First-principles data

Crystal	Symmetry	Method	Remark	Result	lab value
Na₄CuMo₃O₁₂	P1̄	HSE06	-	calculated smallest direct gap 3.98 eV	-
AlPO₄	C2	HSE06	-	calculated smallest direct gap 7.47 eV; calculated electronic band gap Eg with SOC included 7.43 eV	AlPO4 (phase not stated): optical gap 8.1 eV
In₂GaF₅	C2/c	GW (G₀W₀@r2SCAN)	-	calculated smallest direct gap 4.41 eV; renormalisation factor Z at the valence-band maximum 0.79; QP weight at the CBM 0.81; calculated electronic band gap Eg with SOC included 4.14 eV; calculated direct band gap with SOC 4.40 eV	-
NaMgIrO4	Imma	HSE06	-	calculated smallest direct gap 2.18 eV	-
Na₂TlPuI₆	R3	r2SCAN+rVV10	-	calculated smallest direct gap 1.04 eV; calculated electronic band gap Eg with SOC included 0.88 eV	-
CsSmO₂	P6₃/mmc	GW (G₀W₀@r2SCAN)	4f levels left out	calculated smallest direct gap 5.04 eV; renormalisation factor Z at the valence-band maximum 0.76; QP weight at the CBM 0.85	-
α-Cu₇PSe₆	-	HSE06	-	calculated smallest direct gap 0.75 eV; calculated electronic band gap Eg with SOC included 0.72 eV; calculated direct band gap with SOC 0.72 eV	-
Ca₂Cu(PO₄)₂	P1̄	HSE06	-	calculated smallest direct gap 4.78 eV	-
Cu₂ScO₄	I4₁/a	HSE06	-	calculated smallest direct gap 1.76 eV	-
K2LiGaF6	Fm-3m	HSE06	-	calculated smallest direct gap 9.03 eV; calculated electronic band gap Eg with SOC included 9.02 eV	-
C₂₈H₃₆S₂	P1̄	HSE06	-	calculated smallest direct gap 3.58 eV; calculated electronic band gap Eg with SOC included 3.46 eV	-
Sr4Zr4O11	P1	HSE06	-	calculated smallest direct gap 1.28 eV; calculated electronic band gap Eg with SOC included 1.14 eV	-
C6H8N6O4	P-1	HSE06	-	calculated smallest direct gap 4.28 eV; calculated electronic band gap Eg with SOC included 4.24 eV	-
Sr3ZnO4	Cmmm	GW (G₀W₀@r2SCAN)	-	calculated smallest direct gap 4.05 eV; renormalisation factor Z at the valence-band maximum 0.75; QP weight at the CBM 0.82; calculated electronic band gap Eg with SOC included 4.01 eV; calculated direct band gap with SOC 4.04 eV	-
FeIn₂S₄	I4̄2m	r2SCAN+rVV10	-	calculated smallest direct gap 0.54 eV	FeIn2S4 (alloy, Fd-3m): band gap 1.45 eV (80 K, optical transmission)
Al2SbAs	P-4m2	r2SCAN+rVV10	-	calculated smallest direct gap 1.04 eV; calculated electronic band gap Eg with SOC included 0.86 eV	-